Computed values

We ran GAM on tetragonal AgInS₂ (-4.5% biaxial strain in the (001) plane) and found that its average volume per atom is 26 A^3/atom. Measurements on unstrained AgInS2 (I-42d) find a volume of 24.16 Å³/atom (diffraction).
We ran MACE-MPA-0 (machine-learned potential) on HfTa₂ (space group P-6m2) and found that its average volume per atom is 19 A^3/atom.